{"compound": "orthorhombic CaBr2", "method": "r²SCAN", "remark": "doubtful", "hole effective mass (harmonic mean over directions) [m_e]": 1.283}
{"compound": "fcc Ag", "system": "under 2.5 GPa", "method": "MACE-MPA-0 (machine-learned potential)", "volume [Å³/atom]": 17.5, "expt.": "Ag (Fm-3m) at ambient pressure: volume 17.06 Å³/atom (diffraction)"}
{"compound": "Ag2I3", "space_group": "R-3c", "method": "r²SCAN", "cell length a [Å]": 7.409, "lattice parameter c [Å]": 20.37, "crystallographic density Dx [g/cm^3]": 6.138, "avg. NN distance rNN [Å]": 2.970, "shortest center-to-vertex distance in the Ag coordination polyhedron [Å]": 2.970, "d_max from Ag to its first coordination shell [Å]": 2.998}
{"compound": "Al2ScInO6", "space_group": "I-42m", "system": "with the lattice vectors of YScAl2O6", "method": "GGA-PBEsol", "calculated band-gap energy [eV]": 1.60}
{"compound": "Fe2BiMnO6", "space_group": "R3", "method": "PET-OMat-S (machine-learned potential)", "remark": "not the ground state", "volume [Å³/atom]": 11.9}
{"compound": "MnO", "space_group": "R-3m", "method": "GGA-PBE", "CBM effective mass [m_e]": 0.32}
{"compound": "SnGeN2", "space_group": "Ima2", "system": "+1.5% biaxial strain parallel to (001)", "method": "GGA-PBEsol", "volume [Å³/atom]": 14.1}
{"compound": "In2RuLi", "space_group": "Fm-3m", "system": "(110)-plane biaxial strain: +4.5%, cell clamped out of plane", "method": "SevenNet-0 (machine-learned potential)", "minimum optical phonon frequency ω_min at the Γ point (imaginary modes negative) [1/cm]": 30.05}
{"compound": "ZrMg2SiO6", "space_group": "R3", "method": "SevenNet-0+D3(BJ) (machine-learned potential)", "volume [Å³/atom]": 10.1}
{"compound": "GeSi5C5Sn", "space_group": "Cm", "method": "MACE-MPA-0 (machine-learned potential)", "volume [Å³/atom]": 13.1}
{"compound": "TlI", "system": "sheet", "method": "WC", "calculated minimum direct band gap [eV]": 2.672}
{"compound": "ZnWO3", "space_group": "R-3c", "method": "GGA-PBE", "near-Fermi-level density of states (DOS, window half-width ≈ 0.2 eV) [states/eV per atom]": 0.417}
{"compound": "MgGeAs2", "space_group": "Pna2_1", "method": "PET-OMat-S (machine-learned potential)", "Hill shear modulus [GPa]": 25.12, "Young's modulus (Voigt–Reuss–Hill average) [GPa]": 64.67, "VRH Poisson's ratio": 0.287, "longitudinal sound velocity vl (polycrystalline) [km/s]": 4.589, "polycrystalline transverse sound velocity [km/s]": 2.508, "Debye temperature ΘD from the average sound velocity [K]": 282.4}
{"compound": "SnSi2Ge3", "space_group": "Imm2", "system": "(001)-plane biaxial strain: +2.4%, cell clamped out of plane", "method": "GGA-PBEsol", "avg. NN distance rNN [Å]": 2.466, "shortest center-to-vertex distance in the Sn coordination polyhedron [Å]": 2.627, "d_max from Sn to its first coordination shell [Å]": 2.682}
{"compound": "Ba2SrCaTi4O12", "space_group": "I4/mmm", "system": "+2% biaxial strain in the (110) plane", "method": "PET-OMat-S (machine-learned potential)", "energy relative to the unstrained structure [meV/atom]": 8.880, "mean biaxial stress (tension positive) [GPa]": 5.473}
{"compound": "In3GaSe3S", "space_group": "P3m1", "system": "-2.4% biaxial strain in the (0001) plane, other dimensions held", "method": "PET-OMat-S+D3(BJ) (machine-learned potential)", "energy relative to the unstrained structure [meV/atom]": 10.13, "mean biaxial stress (tension positive) [GPa]": -2.620}